First-principles data

| Compound | Symmetry | System | Theory | Remark | Result | experiment |
|---|---|---|---|---|---|---|
| W₂MoSe₆ | No. 187 | pressure: 1.5 GPa | GFN1-xTB (tight binding) | - | hole conductivity effective mass (directional harmonic mean) 0.657 m0 | - |
| B2 TaMo | - | - | PBEsol+DMFT | - | largest persistent d-electron local moment in the paramagnet 0.036 μB; maximum instantaneous local moment of a d shell 1.726 μB; quasiparticle mass enhancement 1/Z 1.059 | - |
| CClN | No. 107 | pressure: 3 GPa | BLYP+D3 | - | me* 1.14 m0 | - |
| ordered Ge₀.₅Si₀.₅O₂ | No. 113 | ε_biax = -1.6% in the (100) plane | PBEsol | - | calculated band gap 3.30 eV | - |
| NbRuCoAl | No. 216 | - | r2SCAN | - | K0 215 GPa | - |
| VZnCd₂Pb₃ | No. 12 | at the lattice parameters of VZnCd₂Ga₃ | HSE12 | - | DOS near EF (about ±0.2 eV) 0.331 states/eV per atom; spin polarisation near the Fermi level 27.76 %; maximum local spin moment 2.394 μB | - |
| PtSnMoTe₆ | No. 156 | - | vdW-DF-C09 | doubtful: it includes the strain energy of another functional's geometry | enthalpy of formation -0.07 eV atom⁻¹ | - |
| VPb₂ | No. 180 | - | LDA | not the ground state | net magnetization 0.94 μB/atom | - |
| ordered Hf₀.₁₂₅Zr₀.₈₇₅ | No. 71 | (100) plane strained biaxially by +2.4%, remaining dimensions unchanged | PBEsol | - | DOS near EF (about ±0.2 eV) 1.135 states/eV per atom; E_strain 18.82 meV atom⁻¹; average in-plane stress (tensile positive) 5.440 GPa | - |
| CaH₂S₂ | No. 164 | - | AFQMC | - | cohesion energy 3.572 eV atom⁻¹ | - |
| SnTe2 | Fd-3m | - | r2SCAN | - | mass per unit volume 6.148 g cm⁻³; mean nearest-neighbour (NN) spacing 2.967 Å; a-axis length 11.73 Å; mean Te-site bond distance (CN = 3) 2.967 Å | - |
| PtRhNiAl3 | P4mm | -1.2% uniaxial strain along [110] | LDA | - | DOS near EF (about ±0.2 eV) 0.340 states/eV per atom | - |
| CN₆O | No. 62 | ε_biax = +1.5% in the (001) plane | r2SCAN+D3(BJ) | doubtful | hole conductivity effective mass (directional harmonic mean) 3.629 m0 | - |
| GeCl₃F₃Si | No. 12 | pressure: 4 GPa | r2SCAN+rVV10+SOC | - | me* 0.72 m0 | - |
| FeNi₂Au | No. 166 | - | OFR2 | - | net magnetization 1.06 μB/atom | - |
| TaPdTe₄ | No. 8 | - | r2SCAN | - | DOS near EF (about ±0.2 eV) 0.538 states/eV per atom | - |
| Ge2Pb3ZnO6 | P4mm | - | rVV10 | doubtful | hole conductivity effective mass (directional harmonic mean) 2.534 m0 | - |
| C₂I₄O₂Pt₂ | No. 15 | - | r2SCAN0 | - | calculated band gap 3.56 eV | - |
| SnPb₄SeTe₄ | No. 139 | - | PBEsol | doubtful: the gap is so narrow that the bands may be inverted | me* 0.16 m0 | - |
| In2Al2SbAs3 | P3m1 | - | GAM | - | isotropic shear modulus μ (Hill approximation) 28.48 GPa; Hill Young's modulus EH 70.50 GPa; c11 85.56 GPa; c12 28.85 GPa; c13 18.42 GPa; c33 100.9 GPa | - |
| CaB₄O₇ | No. 63 | ε_biax = +3.6% in the (001) plane | r2SCAN | - | longest B bond length in the first coordination shell 1.864 Å; strain perpendicular to the (001) plane -2.041 % | - |
| C₁₄H₁₄N₄O₄ | No. 2 | - | r2SCAN+rVV10 | - | volume per atom 9.0 A^3/atom | volume = 9.93 Å³/atom (298 K, diffraction) |
| NaScAs2O7 | C2 | +2% biaxial strain in the (001) plane, other dimensions held | PBEsol | - | calculated band gap 3.43 eV | - |
| SnTe | No. 62 | applied [010]–[001] shear of +5.4% | r2SCAN+rVV10 | - | E_strain 9.870 meV atom⁻¹; stress in shear 1.803 GPa | - |